Simulation summary

ordered ZnS₀.₈Se₀.₂ (R3m) was studied in Stillinger-Weber (force field), where its bulk modulus equals 83 GPa.

Within optB86b-vdW, Na₂TaNbO₆ (R3m) is found to have an effective mass of electrons of 0.57 m_e.

Within MACE-MPA-0+D3(BJ) (machine-learned potential), a sheet of ordered W₀.₅Mo₀.₅S₂ (C2/m) (3L) is found to have a cleaving energy of 0.52 J/m2.

rock-salt LuBi (001) (Fm3̄m) (15.5-Å-thick slab) was studied in DFT (PBE), where its D(E) averaged from about 0.2 eV below to about 0.2 eV above EF equals 0.131 states/eV per atom.

orthorhombic NiGe (100) (Pnma) (8.0-Å-thick slab) was studied in DFT (PBE), where its WF equals 4.44 eV.

A neutral lithium monovacancy in LiTiO₂ (I4₁/amd) (32-atom cell, chemical potentials of the pure elements) was studied in r2SCAN meta-GGA (remark: doubtful: it includes the strain energy of another functional's geometry), where its defect formation enthalpy ΔHf equals 1.63 eV.

Within DFT (PBEsol), PtAu₃ (010) (C2/m) (7.1-Å-thick slab) is found to have a nearest-neighbor distance averaged over all atoms of 2.742 Å, a film thickness (nucleus to nucleus) of 5.653 Å and a minimum distance between any two atoms of 2.615 Å.

Within DFT (PBEsol), MnCo₂ (P3̄m1) is found to have a mean atomic volume of 10.0 Å³ per atom.

Within r2SCAN meta-GGA, a neutral Rb vacancy (4-fold site) in Rb2SnO2 (P212121) (40-atom cell, from the pure elements) is found to have a defect formation enthalpy ΔHf of 2.76 eV.

MnZnF₂Cl₂ (100) (Cmmm) (13.6-Å-thick slab) was studied in DFT (PBEsol), where its max. atomic spin moment ms equals 3.923 μB.

FeAg₃ (Pm3̄m) was studied in DFT-LDA (remark: not the ground state; doubtful: it includes the strain energy of another functional's geometry), where its mixing energy relative to Ag and Fe in the Fm3̄m structure equals 444.3 meV/atom.

A chlorine-for-sulfur substitution in MoSSe (P6̄m2) (1 of 8 replaced) was studied in PBE+D3(BJ), where its calculated largest eigenvalue gap in the neighborhood of the Fermi level equals 0.407 eV and its calculated energy gap between occupied and unoccupied states equals 0.000 eV. Experiment gives MoSSe (P3m1) an optical gap of 1.68 eV (film, 1 layer, photoluminescence).

Within PW91, a sheet of BiSb₃Te₆ is found to have an electron affinity of 4.43 eV.

Within AM05, WC-type NbN (remark: doubtful: it includes the strain energy of another functional's geometry) is found to have an E_f of -1.25 eV atom⁻¹. Experimentally, NbN (phase not stated) has a formation enthalpy of -236.4 kJ/mol (298.15 K).

Within LDA (VWN), CoFe (100) (Cmmm) (8.3-Å-thick slab) is found to have a magnetic moment of 2.17 μB per atom.

A neutral oxygen monovacancy (site 2 of 3) in θ-Al₂O₃ (C2/m) (Al-rich case, periodic cell with 30 atoms) was studied in PET-OMat-S (machine-learned potential), where its defect formation enthalpy ΔHf equals 1.15 eV.